Computed values

Compound; Space group; System; Theory; Result; lab value
ordered Zn0.5Hg0.5S; P3m1; -; PBEsol; electron band mass 0.07 m_e; -
AlN2W; P3m1; -; PBEsol; enthalpy of formation -0.68 eV/atom; -
Mo2NbTaW2; Aem2; m/n superlattice, m = 2, n = 2; LDA; atomic volume 15.9 Å³/atom; -
Co2PSSb2; Pm; -; RPBE; calculated band gap 0.00 eV; -
GeMoSiTi; P3m1; m/n superlattice, m = 1, n = 1; LDA; electronic DOS in a window of about ±0.4 eV centered on the Fermi energy 0.657 states/eV per atom; -
CdHfZn; Imma; m/n superlattice, m = 1, n = 1; PET-OMat-S (machine-learned potential); enthalpy of formation -0.01 eV/atom; -
strontium titanium trioxide; P4mm; -; MACE-MPA-0+D3(BJ) (machine-learned potential); atomic volume 12.1 Å³/atom; SrTiO3 (Pm-3m): volume = 11.85 Å³/atom (diffraction)
indium(II) sulfide; -; free-standing 2D crystal; PBE+D3(BJ); E_vac − E_CBM 4.56 eV; -
C15 HfV2; -; -; PET-OMat-S (machine-learned potential); enthalpy of formation 0.02 eV/atom; -
AsBaPPt2Sr; P-3m1; m/n superlattice, m = 2, n = 2; PET-OMat-S (machine-learned potential); B0 74 GPa; -
B2FeNi; Amm2; -; SevenNet-l3i5 (machine-learned potential); atomic volume 8.2 Å³/atom; -
elemental lead; Fm-3m; -; PBE; "polarization-averaged intraband plasma energy 8.896 eV; direction-averaged ρλ 8.537 10⁻¹⁶ Ω m²"; plasma energy = 7.36 eV (Drude fit by eye to infrared optical constants)
CsSnP; P63mc; -; PET-OMAD-S (machine-learned potential); "G_VRH 16.98 GPa; isotropic Young's modulus in the Voigt–Reuss–Hill (VRH) scheme 42.97 GPa; c11 51.02 GPa; c12 22.56 GPa; c13 17.99 GPa; c33 55.51 GPa"; -
gallium monoselenide; -; free-standing 2D crystal, 180°-twisted bilayer with Se in the hollow position; r2SCAN; E_vac − E_VBM 5.71 eV; -
AgKO6Ta2; P4/mmm; m/n superlattice, m = 2, n = 2; MACE-MPA-0 (machine-learned potential); atomic volume 13.0 Å³/atom; -
AuNaO; Cmme; -; SevenNet-l3i5 (machine-learned potential); enthalpy of formation -0.76 eV/atom; -
platinic oxide; -; free-standing 2D crystal; PBE; E_vac − E_VBM 6.95 eV; -
ordered ZnSe0.5Te0.5; P-4m2; -; AM05; atomic volume 25.2 Å³/atom; -
MoSSe3W; P3m1; m/n superlattice, m = 2, n = 2; r2SCAN+rVV10; electron band mass 0.54 m_e; -
B2CoNi; Amm2; -; SevenNet-l3i5 (machine-learned potential); B0 286 GPa; -
Cd2Hg2S3Se; Pmm2; m/n superlattice, m = 2, n = 2; PBE; atomic volume 27.5 Å³/atom; -
ordered In0.5Ga0.5N; Cm; -; r2SCAN; hole effective mass (harmonic mean over directions) 0.223 m_e; -
ordered Mo0.25W0.75; R-3m; -; LDA; electronic DOS in a window of about ±0.4 eV centered on the Fermi energy 0.527 states/eV per atom; -
ordered PdGe0.5Si0.5; Pmn2_1; -; PET-OMat-S (machine-learned potential); enthalpy of formation -0.48 eV/atom; -